Relaxed structures from a DFT study of C on Cd's site in CdTe (F-43m)

They can include metastable forms and reference structures, such as a clean host or a free molecule. Learned potentials proposed many of the starting structures, and made any amorphous part.

A periodic cell (CCd26Te27, charge +2), relaxed in r2SCAN+rVV10:
54
Lattice="9.7754 0 -9.7754 0 9.7754 -9.7754 9.7754 9.7754 0" pbc="T T T"
Te 11.073 11.087 -18.243
Te 18.22 18.222 -18.225
Te 14.666 14.654 -17.948
Cd 16.272 13.049 -16.271
Cd 13.049 16.273 -16.278
Te 14.663 11.367 -14.662
Te 11.381 14.661 -14.653
Te 17.942 14.658 -14.67
Te 14.662 17.935 -14.666
Te 11.39 8.16 -14.638
Te 8.16 11.385 -14.623
Cd 13.054 13.049 -13.052
Cd 9.778 9.775 -12.973
Cd 16.279 16.277 -13.046
Te 11.387 4.915 -11.386
Te 8.126 8.124 -11.422
Te 14.64 8.161 -11.395
Te 4.925 11.383 -11.38
Te 11.418 11.415 -11.42
Te 8.166 14.633 -11.386
Te 14.659 14.653 -11.381
Te 18.246 11.09 -11.088
Te 11.111 18.225 -11.098
Cd 9.775 6.585 -9.775
Cd 6.579 9.775 -9.766
Cd 12.974 9.773 -9.782
Cd 9.776 12.982 -9.773
C 9.771 19.516 -9.78
Cd 6.545 3.231 -9.688
Cd 3.233 6.548 -9.697
Te 8.16 4.916 -8.165
Te 4.91 8.163 -8.155
Te 14.624 11.382 -8.169
Te 11.385 14.629 -8.162
Te 11.423 8.123 -8.129
Te 8.133 11.416 -8.128
Cd 3.21 9.719 -6.56
Cd 9.773 9.773 -6.574
Cd 6.53 0.096 -6.53
Cd 9.681 3.247 -6.528
Cd 3.272 3.281 -6.511
Cd 6.51 6.523 -6.507
Cd 0.072 6.554 -6.549
Te 4.888 4.889 -4.886
Te 8.162 8.156 -4.91
Te 11.389 11.384 -4.929
Cd 6.509 3.282 -3.257
Cd 3.266 6.522 -3.264
Cd 3.251 0.097 -3.247
Cd 0.095 3.244 -3.245
Cd 9.713 6.566 -3.212
Cd 6.569 9.718 -3.212
Cd 3.229 3.232 -0.084
Cd 6.549 6.554 -0.071

A periodic cell (CCd26Te27), relaxed in r2SCAN+rVV10 with forces of up to 0.12 eV/Å left:
54
Lattice="9.7754 0 -9.7754 0 9.7754 -9.7754 9.7754 9.7754 0" pbc="T T T"
Cd 16.357 16.367 -19.491
Te 11.131 11.186 -18.2
Te 18.079 18.145 -18.053
Te 14.648 14.64 -17.944
Cd 12.95 9.802 -16.375
Cd 9.74 6.589 -16.327
Cd 6.546 9.764 -16.309
Cd 16.272 13.061 -16.258
Cd 13.051 16.275 -16.275
Te 11.397 8.162 -14.663
Te 14.669 11.355 -14.658
Te 11.383 14.637 -14.681
Te 14.67 17.917 -14.654
Te 8.141 11.403 -14.648
Te 17.953 14.642 -14.633
Cd 13.069 13.06 -13.055
Cd 13.059 6.554 -13.033
Cd 3.247 9.767 -12.999
Cd 9.785 9.798 -13.013
Cd 6.542 13.079 -13.008
Cd 16.294 16.28 -13.031
Cd 9.845 16.369 -12.967
Cd 16.393 9.806 -12.933
Te 11.406 4.911 -11.398
Te 8.141 8.15 -11.408
Te 14.686 8.159 -11.377
Te 4.904 11.406 -11.403
Te 11.421 11.424 -11.407
Te 14.691 14.642 -11.373
Te 8.175 14.703 -11.379
Te 11.282 18.147 -11.241
Te 18.205 11.196 -11.114
Cd 3.225 6.588 -9.807
Cd 9.781 6.558 -9.768
Cd 6.537 9.798 -9.763
Cd 13.025 9.788 -9.772
Cd 9.782 13.04 -9.768
C 9.775 19.498 -9.776
Cd 6.586 3.206 -9.749
Te 4.889 8.162 -8.15
Te 11.392 14.698 -8.157
Te 8.151 4.91 -8.143
Te 11.421 8.143 -8.128
Te 8.145 11.424 -8.127
Te 14.659 11.398 -8.136
Cd 9.753 3.204 -6.577
Cd 3.246 3.292 -6.528
Cd 6.521 6.555 -6.49
Cd 9.78 9.791 -6.521
Te 4.892 4.892 -4.884
Te 8.177 8.158 -4.861
Te 11.416 11.399 -4.886
Cd 0.024 3.204 -3.184
Cd 3.198 3.208 -0.017

A periodic cell (CCd26Te27, charge -2), relaxed in r2SCAN+rVV10:
54
Lattice="9.7754 0 -9.7754 0 9.7754 -9.7754 9.7754 9.7754 0" pbc="T T T"
Cd 16.29 16.298 -19.51
Cd 13.013 13.039 -19.375
Te 18.038 18.085 -18.275
Te 11.265 11.342 -18.066
Te 14.696 14.682 -17.829
Cd 12.979 9.995 -16.355
Cd 19.441 16.462 -16.397
Cd 16.435 19.454 -16.378
Cd 9.969 13.044 -16.315
Cd 16.361 13.094 -16.189
Cd 13.112 16.386 -16.215
Te 11.41 8.2 -14.727
Te 8.172 11.445 -14.718
Te 14.71 11.416 -14.611
Te 11.499 14.689 -14.621
Te 18.047 14.679 -14.581
Te 14.744 18.003 -14.591
Cd 12.978 6.546 -13.066
Cd 9.783 9.822 -13.068
Cd 6.549 6.506 -13.006
Cd 16.356 9.801 -12.96
Cd 13.137 13.098 -12.96
Cd 9.825 16.309 -13.018
Cd 12.955 19.439 -12.887
Cd 9.731 3.124 -12.837
Te 11.435 4.874 -11.372
Te 14.64 8.121 -11.415
Te 8.173 8.185 -11.38
Te 4.842 11.44 -11.387
Te 11.422 11.429 -11.399
Te 8.111 14.655 -11.44
Te 14.753 14.68 -11.28
Te 11.06 18.09 -11.264
Te 18.153 10.982 -11.155
Cd 12.942 16.461 -9.89
Cd 6.713 3.132 -9.812
Cd 9.792 6.523 -9.757
Cd 6.486 9.82 -9.766
Cd 13.073 9.809 -9.763
Cd 9.773 13.093 -9.776
Te 11.395 14.737 -8.159
Te 8.184 4.876 -8.108
Te 4.835 8.194 -8.135
Te 11.429 8.164 -8.119
Te 8.154 11.427 -8.126
Te 14.714 11.409 -8.123
Cd 6.494 6.546 -6.561
Cd 12.99 13.04 -6.551
Cd 9.785 9.806 -6.47
Te 4.855 4.892 -4.918
Te 8.137 8.124 -4.893
Te 11.429 11.402 -4.828
Cd 6.49 3.236 -3.293
C 9.403 9.302 -0.356

A periodic cell (CCd26Te27, charge -2, net moment 2 μB), relaxed in r2SCAN+rVV10 with forces of up to 0.15 eV/Å left:
54
Lattice="9.7754 0 -9.7754 0 9.7754 -9.7754 9.7754 9.7754 0" pbc="T T T"
Cd 16.421 16.398 -19.484
Cd 12.935 12.969 -19.426
Te 11.2 11.196 -18.146
Te 14.676 14.66 -17.951
Te 18.046 18.112 -18.026
Cd 12.957 9.96 -16.367
Cd 9.892 12.947 -16.401
Cd 9.674 6.64 -16.3
Cd 13.057 16.236 -16.256
Cd 16.311 19.505 -16.296
Cd 16.242 13.072 -16.217
Te 11.424 8.192 -14.671
Te 8.147 11.44 -14.684
Te 11.364 14.642 -14.656
Te 14.728 11.328 -14.596
Te 17.931 14.689 -14.633
Te 14.647 17.935 -14.629
Cd 13.103 13.067 -13.082
Cd 6.533 6.563 -12.995
Cd 13.051 6.609 -12.988
Cd 9.789 9.837 -13.043
Cd 9.725 3.251 -12.926
Cd 9.796 16.357 -12.933
Cd 16.524 9.915 -12.8
Te 11.445 4.928 -11.373
Te 8.177 8.194 -11.371
Te 14.725 8.199 -11.365
Te 4.863 11.446 -11.39
Te 11.438 11.442 -11.397
Te 8.142 14.636 -11.39
Te 14.696 14.666 -11.377
Te 11.342 18.035 -11.332
Te 18.204 11.322 -11.125
C 9.165 17.97 -10.506
Cd 6.617 3.226 -9.803
Cd 3.268 6.61 -9.838
Cd 6.513 9.841 -9.762
Cd 13.077 9.833 -9.756
Cd 9.805 13.071 -9.75
Cd 9.819 6.562 -9.725
Te 11.377 14.781 -8.154
Te 8.178 4.92 -8.103
Te 4.885 8.198 -8.123
Te 11.453 8.185 -8.097
Te 8.15 11.451 -8.112
Te 14.683 11.478 -8.112
Cd 3.248 3.4 -6.534
Cd 6.565 6.601 -6.5
Cd 9.792 9.833 -6.482
Te 4.911 4.957 -4.865
Te 11.413 11.503 -4.876
Te 8.182 8.205 -4.833
Cd 6.523 3.277 -3.251
Cd 3.228 0.022 -3.24

A periodic cell (CCd26Te27, charge -1, net moment 1 μB), relaxed in r2SCAN+rVV10 with forces of up to 0.14 eV/Å left:
54
Lattice="9.7754 0 -9.7754 0 9.7754 -9.7754 9.7754 9.7754 0" pbc="T T T"
Cd 12.988 12.978 -19.389
Te 11.242 11.242 -18.085
Te 17.997 18.105 -18.141
Te 14.695 14.668 -17.882
Cd 9.718 6.661 -16.358
Cd 6.609 9.765 -16.292
Cd 12.987 9.947 -16.346
Cd 9.947 12.985 -16.34
Cd 16.348 13.089 -16.217
Cd 13.102 16.331 -16.23
Te 11.411 8.201 -14.689
Te 8.176 11.468 -14.665
Te 14.707 11.41 -14.622
Te 11.448 14.674 -14.631
Te 18.03 14.668 -14.596
Te 14.739 17.953 -14.604
Cd 6.578 6.513 -12.987
Cd 12.98 6.538 -13.04
Cd 9.786 9.828 -13.035
Cd 16.35 9.805 -12.969
Cd 13.111 13.089 -12.983
Cd 9.829 16.35 -13.016
Cd 9.8 3.16 -12.902
Cd 3.269 9.737 -12.94
Te 11.438 4.865 -11.351
Te 14.639 8.144 -11.414
Te 8.189 8.179 -11.364
Te 11.423 11.44 -11.386
Te 4.889 11.459 -11.381
Te 8.138 14.709 -11.414
Te 14.742 14.668 -11.31
Te 11.208 18.1 -11.304
Te 18.116 11.103 -11.185
Cd 3.217 6.654 -9.842
Cd 6.518 9.826 -9.764
Cd 13.049 9.802 -9.757
Cd 9.772 13.095 -9.776
Cd 6.64 3.173 -9.743
Cd 9.8 6.521 -9.739
Cd 16.291 6.568 -9.74
Te 11.395 14.739 -8.162
Te 8.193 4.869 -8.098
Te 11.438 8.147 -8.107
Te 4.872 8.196 -8.134
Te 8.168 11.434 -8.126
Te 14.676 11.404 -8.107
Cd 6.51 6.543 -6.548
Cd 9.791 9.8 -6.49
Cd 12.998 13.077 -6.537
Te 4.861 4.919 -4.903
Te 8.142 8.144 -4.892
Te 11.444 11.394 -4.857
Cd 6.509 3.307 -3.266
C 9.144 9.092 -0.617

A periodic cell (CCd26Te27, charge +1, net moment 1 μB), relaxed in r2SCAN+rVV10:
54
Lattice="9.7754 0 -9.7754 0 9.7754 -9.7754 9.7754 9.7754 0" pbc="T T T"
Cd 16.348 16.356 -19.541
Te 11.102 11.133 -18.225
Te 18.151 18.189 -18.136
Te 14.66 14.644 -17.94
Cd 9.785 6.581 -16.329
Cd 16.276 13.053 -16.256
Cd 13.052 16.277 -16.275
Te 14.67 11.355 -14.657
Te 11.389 14.644 -14.666
Te 14.672 17.922 -14.654
Te 11.39 8.164 -14.649
Te 8.151 11.396 -14.635
Te 17.955 14.647 -14.646
Cd 13.053 6.55 -13.032
Cd 9.786 9.796 -12.99
Cd 13.071 13.053 -13.049
Cd 16.295 16.276 -13.03
Cd 9.793 16.357 -12.973
Te 11.4 4.921 -11.388
Te 8.136 8.147 -11.412
Te 14.666 8.164 -11.375
Te 4.915 11.397 -11.396
Te 11.422 11.427 -11.408
Te 14.681 14.647 -11.37
Te 8.172 14.676 -11.38
Te 11.198 18.19 -11.168
Te 18.229 11.144 -11.093
Cd 3.226 6.579 -9.761
Cd 9.78 6.581 -9.77
Cd 6.561 9.8 -9.762
Cd 13.003 9.793 -9.769
Cd 9.782 13.024 -9.768
C 9.777 19.528 -9.773
Cd 6.57 3.218 -9.705
Te 4.903 8.166 -8.157
Te 11.392 14.674 -8.157
Te 8.162 4.92 -8.149
Te 11.425 8.14 -8.124
Te 8.145 11.428 -8.125
Te 14.646 11.393 -8.139
Cd 9.719 3.22 -6.556
Cd 3.192 9.755 -6.581
Cd 6.55 0.031 -6.535
Cd 3.262 3.3 -6.514
Cd 6.519 6.55 -6.496
Cd 9.783 9.792 -6.542
Te 4.895 4.902 -4.881
Te 8.179 8.162 -4.881
Te 11.412 11.395 -4.902
Cd 3.242 0.031 -3.224
Cd 0.068 3.219 -3.204
Cd 6.529 3.3 -3.244
Cd 6.599 9.757 -3.177
Cd 3.216 3.22 -0.053

A periodic cell (CCd26Te27, charge +2), relaxed in r2SCAN+rVV10:
54
Lattice="9.7754 0 -9.7754 0 9.7754 -9.7754 9.7754 9.7754 0" pbc="T T T"
Te 10.921 11.242 -18.285
Te 18.218 18.359 -18.095
Te 14.951 14.829 -17.927
Cd 12.793 9.715 -16.47
Cd 13.115 16.314 -16.35
Te 14.579 11.326 -14.832
Te 11.495 14.59 -14.805
Te 14.823 17.85 -14.722
Te 11.34 8.211 -14.603
Te 8.145 11.446 -14.614
Te 18.019 14.451 -14.516
Cd 13.064 12.982 -13.111
Cd 9.999 16.292 -13.071
Cd 13.085 19.365 -13.052
Cd 6.619 6.461 -13.025
Cd 13.027 6.568 -13.047
Cd 9.709 9.828 -12.926
Te 4.907 11.359 -11.454
Te 14.727 14.556 -11.479
Te 8.213 14.742 -11.458
Te 8.118 8.14 -11.361
Te 14.591 8.206 -11.373
Te 11.388 11.471 -11.42
Te 11.372 17.987 -11.37
Te 11.42 4.964 -11.328
Te 18.086 11.114 -10.972
Cd 13.059 16.304 -9.972
Cd 12.938 9.855 -9.755
Cd 9.728 13.073 -9.779
Cd 6.465 3.309 -9.653
Cd 9.766 6.611 -9.693
Cd 6.502 9.797 -9.727
C 9.21 0.521 -9.247
Te 4.797 8.142 -8.201
Te 8.184 11.38 -8.153
Te 11.438 14.679 -8.221
Te 8.093 4.964 -8.125
Te 11.426 8.176 -8.09
Te 14.603 11.419 -8.113
Cd 6.503 0.132 -6.481
Cd 3.197 3.31 -6.467
Cd 9.656 3.321 -6.506
Cd 6.449 6.645 -6.48
Cd 9.786 9.814 -6.468
Cd 6.583 12.988 -6.511
Cd 0.254 6.244 -6.255
Te 4.865 4.927 -4.885
Te 8.207 8.12 -4.851
Te 11.47 11.347 -4.816
Cd 6.374 9.636 -3.401
Cd 6.502 3.349 -3.222
Cd 0.184 3.109 -3.029
Cd 3.716 3.647 -0.283
Cd 6.711 6.769 -0.134

A periodic cell (CCd26Te27, charge +2), relaxed in r2SCAN+rVV10:
54
Lattice="9.7754 0 -9.7754 0 9.7754 -9.7754 9.7754 9.7754 0" pbc="T T T"
Cd 16.213 16.24 -19.32
Te 11.118 11.123 -18.368
Te 17.912 17.909 -17.924
Te 14.525 14.53 -17.811
Cd 16.262 19.349 -16.253
Cd 16.226 12.964 -16.215
Cd 12.948 16.243 -16.222
Cd 19.332 16.266 -16.227
Te 11.324 8.092 -14.682
Te 8.084 11.312 -14.662
Te 14.621 11.327 -14.566
Te 14.56 17.834 -14.556
Te 11.321 14.649 -14.55
Te 17.82 14.554 -14.537
Cd 13.069 6.595 -13.053
Cd 9.792 9.783 -13.025
Cd 12.981 12.995 -12.963
Cd 6.463 6.482 -12.937
Te 11.417 4.918 -11.412
Te 8.139 8.139 -11.425
Te 4.931 11.411 -11.405
Te 11.366 11.373 -11.352
Te 14.699 8.096 -11.319
Te 8.086 14.693 -11.309
Te 14.57 14.65 -11.313
Te 11.171 18.318 -11.195
Te 18.352 11.153 -11.132
Cd 9.825 6.605 -9.812
Cd 6.607 9.826 -9.797
Cd 13.037 9.77 -9.78
Cd 9.77 13.057 -9.766
Cd 3.239 6.535 -9.57
Cd 6.391 3.355 -9.529
Te 8.176 4.965 -8.167
Te 4.957 8.194 -8.161
Te 11.436 8.133 -8.124
Te 14.663 11.312 -8.076
Te 8.131 11.449 -8.118
Te 11.312 14.687 -8.079
Cd 3.281 3.306 -6.559
Cd 9.799 9.809 -6.589
Cd 6.489 6.517 -6.491
Cd 3.278 9.629 -6.472
Cd 9.55 3.355 -6.386
Te 4.883 4.884 -4.875
Te 8.156 8.182 -4.95
Te 11.405 11.411 -4.931
Cd 3.29 0.117 -3.287
Cd 0.097 3.279 -3.269
Cd 6.574 3.305 -3.273
Cd 9.595 6.563 -3.215
Cd 6.569 9.657 -3.197
C 0.516 0.466 -0.544
Cd 3.252 3.256 -0.09

A periodic cell (CCd26Te27, charge -1, net moment 1 μB), relaxed in r2SCAN+rVV10 with forces of up to 0.16 eV/Å left:
54
Lattice="9.7754 0 -9.7754 0 9.7754 -9.7754 9.7754 9.7754 0" pbc="T T T"
Cd 16.311 16.343 -19.512
Cd 12.975 12.981 -19.393
Te 11.227 11.235 -18.1
Te 18.004 18.093 -18.101
Te 14.689 14.669 -17.891
Cd 12.978 9.951 -16.351
Cd 9.939 12.987 -16.353
Cd 9.726 6.638 -16.345
Cd 6.596 9.757 -16.292
Cd 16.335 13.088 -16.225
Cd 13.092 16.328 -16.238
Te 11.418 8.194 -14.691
Te 8.175 11.459 -14.675
Te 14.704 11.407 -14.624
Te 11.439 14.674 -14.637
Te 18.011 14.668 -14.599
Te 14.725 17.948 -14.61
Cd 6.572 6.524 -12.989
Cd 12.996 6.538 -13.044
Cd 3.265 9.74 -12.95
Cd 9.788 9.823 -13.045
Cd 16.358 9.817 -12.959
Cd 13.103 13.088 -12.995
Cd 9.831 16.349 -13.002
Cd 9.789 3.18 -12.91
Te 11.438 4.875 -11.359
Te 14.653 8.142 -11.411
Te 8.186 8.186 -11.368
Te 11.424 11.432 -11.395
Te 4.879 11.454 -11.378
Te 8.14 14.695 -11.414
Te 14.733 14.671 -11.325
Te 11.238 18.091 -11.303
Te 18.117 11.142 -11.189
Cd 6.633 3.193 -9.756
Cd 3.222 6.634 -9.829
Cd 6.51 9.822 -9.762
Cd 13.053 9.798 -9.765
Cd 9.772 13.078 -9.778
Cd 9.801 6.531 -9.747
Te 11.396 14.721 -8.16
Te 8.19 4.881 -8.105
Te 4.867 8.192 -8.128
Te 11.434 8.153 -8.111
Te 8.161 11.428 -8.125
Te 14.684 11.402 -8.12
Cd 6.51 6.543 -6.54
Cd 9.782 9.795 -6.487
Cd 13 13.055 -6.539
Te 4.862 4.903 -4.908
Te 8.143 8.142 -4.878
Te 11.431 11.394 -4.856
Cd 6.506 3.289 -3.27
C 9.249 9.187 -0.515

A periodic cell (CCd26Te27, charge -1, net moment 1 μB), relaxed in r2SCAN+rVV10 with forces of up to 0.26 eV/Å left:
54
Lattice="9.7754 0 -9.7754 0 9.7754 -9.7754 9.7754 9.7754 0" pbc="T T T"
Cd 12.953 12.966 -19.403
Te 11.196 11.208 -18.144
Te 17.953 18.092 -18.062
Te 14.674 14.658 -17.915
Cd 12.952 9.954 -16.388
Cd 9.942 12.971 -16.381
Cd 19.483 16.41 -16.362
Cd 6.56 9.793 -16.281
Cd 16.319 13.074 -16.25
Cd 13.061 16.317 -16.273
Te 11.399 8.191 -14.712
Te 14.685 11.393 -14.651
Te 8.16 11.483 -14.682
Te 11.428 14.663 -14.655
Te 18.002 14.645 -14.622
Te 14.714 17.922 -14.642
Cd 12.973 6.542 -13.062
Cd 9.766 9.82 -13.072
Cd 6.561 6.507 -13.011
Cd 3.297 9.746 -12.989
Cd 16.345 9.821 -12.98
Cd 13.091 13.074 -13.017
Cd 9.848 16.361 -13.013
Cd 9.777 3.172 -12.923
Te 11.427 4.868 -11.376
Te 14.637 8.142 -11.433
Te 8.162 8.176 -11.398
Te 11.404 11.427 -11.42
Te 4.88 11.459 -11.387
Te 8.139 14.726 -11.418
Te 14.719 14.655 -11.347
Te 11.3 18.078 -11.348
Te 18.072 11.179 -11.226
Cd 6.618 3.196 -9.764
Cd 9.778 6.524 -9.772
Cd 3.234 6.629 -9.849
Cd 6.497 9.809 -9.778
Cd 13.033 9.796 -9.786
Cd 9.759 13.081 -9.8
Cd 16.292 6.581 -9.74
Te 11.379 14.727 -8.185
Te 8.179 4.874 -8.115
Te 11.414 8.149 -8.135
Te 4.867 8.182 -8.135
Te 8.151 11.422 -8.15
Te 14.649 11.407 -8.138
Cd 12.978 13.071 -6.552
Cd 6.514 6.546 -6.543
Cd 9.775 9.801 -6.505
Te 4.851 4.909 -4.92
Te 8.147 8.144 -4.887
Te 11.427 11.39 -4.872
Cd 6.503 3.313 -3.263
C 9.185 9.148 -0.574

A periodic cell (CCd63Te64, charge +2), relaxed in r2SCAN+rVV10:
128
Lattice="-13.0339 0 13.0339 0 13.0339 13.0339 -13.0339 13.0339 0" pbc="T T T"
Cd -3.209 3.208 0.083
Cd -9.829 9.83 0.079
Cd -3.213 0.089 3.212
Cd -0.088 3.218 3.218
Cd -12.958 9.834 3.201
Cd -9.839 12.964 3.198
Cd -6.533 3.276 3.269
Cd -9.762 6.506 3.271
Cd -3.271 6.537 3.273
Cd -6.503 9.77 3.275
Te -4.886 4.888 4.886
Te -8.147 8.15 4.887
Te -11.418 11.419 4.915
Te -14.649 14.649 4.924
Cd -9.762 3.275 6.5
Cd -3.27 3.277 6.536
Cd -6.517 6.519 6.517
Cd -9.76 9.769 6.531
Cd -3.271 9.768 6.505
Cd -13.03 13.03 6.586
Te -8.148 4.888 8.149
Te -11.415 8.149 8.143
Te -4.887 8.15 8.147
Te -8.142 11.422 8.144
Te -17.924 14.654 8.146
Te -14.649 17.93 8.146
Te -14.676 11.394 8.157
Te -11.393 14.678 8.156
Cd -9.817 0.09 9.818
Cd -12.947 3.215 9.817
Cd -6.501 3.277 9.767
Cd -9.761 6.537 9.764
Cd -3.27 6.508 9.764
Cd -13.028 9.784 9.781
Cd -6.53 9.768 9.762
Cd -0.073 9.838 9.838
Cd -16.286 13.043 9.782
Cd -9.783 13.031 9.781
Cd -3.195 12.964 9.835
Cd -13.04 16.289 9.782
Te -11.418 4.922 11.418
Te -8.141 8.148 11.418
Te -14.677 8.157 11.391
Te -17.91 11.394 11.393
Te -11.407 11.409 11.406
Te -4.914 11.421 11.416
Te -21.144 14.648 11.421
Te -14.661 14.663 11.407
Te -8.156 14.678 11.39
Te -17.922 17.93 11.421
Te -11.392 17.913 11.393
Te -14.647 21.154 11.42
C -13.033 0.002 13.034
Cd -9.826 3.207 12.95
Cd -13.034 6.589 13.033
Cd -16.285 9.783 13.04
Cd -9.783 9.783 13.028
Cd -3.204 9.832 12.955
Cd -19.48 13.031 13.04
Cd -13.034 13.036 13.034
Cd -6.587 13.031 13.028
Cd -16.286 16.288 13.029
Cd -9.781 16.289 13.04
Cd -13.034 19.486 13.034
Cd -19.551 19.555 13.059
Te -14.348 24.758 14.347
Te -24.757 14.355 14.353
Te -14.651 4.923 14.649
Te -4.923 14.648 14.648
Te -21.241 17.863 14.642
Te -8.143 17.93 14.647
Te -17.861 21.243 14.643
Te -11.419 21.152 14.65
Te -17.924 8.15 14.655
Te -11.392 8.157 14.677
Te -21.153 11.421 14.652
Te -14.661 11.409 14.662
Te -8.156 11.393 14.675
Te -17.913 14.679 14.679
Te -11.407 14.663 14.661
Te -14.675 17.913 14.676
Cd -13.039 9.784 16.287
Cd -16.286 13.032 16.287
Cd -9.78 13.043 16.285
Cd -19.565 16.294 16.294
Cd -13.027 16.289 16.287
Cd -22.809 19.541 16.292
Cd -16.293 19.562 16.292
Cd -19.542 22.811 16.291
Te -14.65 8.148 17.927
Te -17.923 11.423 17.927
Te -11.389 11.393 17.91
Te -21.244 14.642 17.86
Te -14.675 14.677 17.913
Te -8.142 14.652 17.924
Te -24.46 17.868 17.867
Te -17.924 17.924 17.922
Te -11.418 17.928 17.924
Te -21.179 21.179 17.922
Te -14.643 21.244 17.86
Te -17.863 24.46 17.863
Cd -13.037 13.029 19.481
Cd -22.809 16.293 19.54
Cd -13.055 19.559 19.549
Cd -16.291 22.811 19.541
Cd -19.551 13.062 19.551
Cd -16.294 16.293 19.561
Cd -26.045 19.56 19.555
Cd -19.551 19.551 19.551
Cd -22.81 22.81 19.561
Cd -19.548 26.049 19.551
Te -11.419 14.648 21.144
Te -14.647 11.419 21.154
Te -17.859 14.643 21.242
Te -21.179 17.924 21.179
Te -14.642 17.866 21.236
Te -24.459 21.246 21.244
Te -17.923 21.18 21.179
Te -21.236 24.46 21.237
Cd -19.539 16.294 22.808
Cd -16.292 19.541 22.809
Cd -22.81 19.563 22.809
Cd -19.559 22.811 22.811
Te -17.861 17.863 24.459
Te -21.239 21.242 24.459
Te -14.345 14.352 24.75
Te -24.751 24.759 24.755
Cd -19.547 19.557 26.046

A periodic cell (CCd63Te64), relaxed in r2SCAN+rVV10 with forces of up to 0.13 eV/Å left:
128
Lattice="-13.0339 0 13.0339 0 13.0339 13.0339 -13.0339 13.0339 0" pbc="T T T"
Cd -3.178 3.168 0.016
Cd -0.019 3.167 3.176
Cd -9.873 13.03 3.16
Cd -6.518 3.264 3.26
Cd -9.783 6.536 3.251
Cd -3.259 6.527 3.267
Te -4.89 4.893 4.891
Te -8.146 8.153 4.888
Te -11.422 11.41 4.883
Te -14.675 14.65 4.89
Cd -9.776 3.263 6.519
Cd -3.257 3.268 6.522
Cd -6.514 6.531 6.521
Cd -9.779 9.788 6.511
Cd -13.04 13.035 6.527
Te -8.143 4.893 8.145
Te -11.407 8.146 8.142
Te -14.671 11.396 8.146
Te -8.141 11.409 8.144
Te -17.924 14.662 8.144
Te -11.403 14.665 8.145
Te -4.881 8.154 8.154
Te -14.658 17.932 8.151
Cd -6.512 3.269 9.779
Cd -9.768 6.527 9.775
Cd -13.033 9.774 9.775
Cd -6.506 9.788 9.783
Cd -16.293 13.034 9.775
Cd -9.774 13.034 9.775
Cd -13.033 16.294 9.777
Cd -16.276 19.573 9.791
Cd -13.018 3.168 9.859
Cd -3.156 13.029 9.877
Te -11.406 4.894 11.406
Te -14.666 8.144 11.402
Te -8.134 8.146 11.413
Te -17.922 11.397 11.399
Te -11.404 11.402 11.405
Te -4.877 11.407 11.426
Te -21.175 14.653 11.399
Te -14.664 14.662 11.404
Te -8.144 14.664 11.405
Te -17.916 17.934 11.409
Te -11.401 17.924 11.404
Te -14.646 21.203 11.42
C -13.033 0.007 13.036
Cd -9.858 3.17 13.019
Cd -13.034 6.527 13.036
Cd -16.293 9.774 13.035
Cd -9.774 9.773 13.035
Cd -19.541 13.034 13.032
Cd -13.033 13.034 13.035
Cd -6.527 13.03 13.04
Cd -16.291 16.295 13.035
Cd -9.773 16.295 13.036
Cd -13.029 19.552 13.038
Cd -19.556 19.54 13.057
Cd -16.216 22.881 13.072
Te -24.675 14.443 14.426
Te -14.473 24.649 14.484
Te -21.185 11.408 14.649
Te -21.224 17.865 14.631
Te -14.664 4.893 14.663
Te -17.926 8.145 14.662
Te -11.4 8.143 14.669
Te -14.663 11.402 14.665
Te -8.144 11.392 14.675
Te -4.89 14.649 14.674
Te -17.921 14.665 14.666
Te -11.402 14.662 14.665
Te -14.664 17.924 14.667
Te -8.146 17.93 14.663
Te -17.888 21.198 14.651
Te -11.411 21.203 14.656
Cd -13.065 22.88 16.228
Cd -16.245 26.036 16.245
Cd -19.555 9.786 16.293
Cd -13.033 9.774 16.296
Cd -16.291 13.034 16.295
Cd -9.773 13.032 16.296
Cd -19.577 16.279 16.292
Cd -13.032 16.294 16.295
Cd -22.818 19.512 16.285
Cd -16.299 19.546 16.304
Cd -19.546 22.786 16.297
Te -14.655 8.146 17.934
Te -17.922 11.409 17.929
Te -11.393 11.394 17.926
Te -21.227 14.617 17.875
Te -14.662 14.664 17.925
Te -8.143 14.661 17.926
Te -24.475 17.864 17.876
Te -17.921 17.891 17.924
Te -11.405 17.929 17.924
Te -21.186 21.148 17.916
Te -14.647 21.196 17.895
Te -17.901 24.43 17.904
Cd -13.026 13.032 19.545
Cd -22.812 16.28 19.523
Cd -26.045 19.54 19.546
Cd -16.294 22.787 19.55
Cd -16.283 9.787 19.564
Cd -19.549 13.055 19.553
Cd -16.289 16.279 19.579
Cd -19.55 19.526 19.552
Cd -13.05 19.539 19.562
Cd -22.803 22.788 19.556
Cd -19.55 26.052 19.553
Te -14.64 11.406 21.193
Te -17.869 14.617 21.232
Te -11.392 14.648 21.184
Te -21.178 17.89 21.18
Te -14.628 17.865 21.228
Te -17.914 21.149 21.188
Te -24.449 21.197 21.212
Te -21.196 24.431 21.203
Cd -19.523 16.278 22.812
Cd -22.797 19.545 22.803
Cd -16.283 19.514 22.82
Cd -19.551 22.787 22.81
Cd -26.023 22.882 22.886
Cd -22.851 26.037 22.863
Te -17.875 17.864 24.472
Te -21.206 21.196 24.455
Te -24.616 24.65 24.631
Te -14.422 14.445 24.68
Cd -22.872 22.879 26.038
Cd -19.539 19.539 26.052
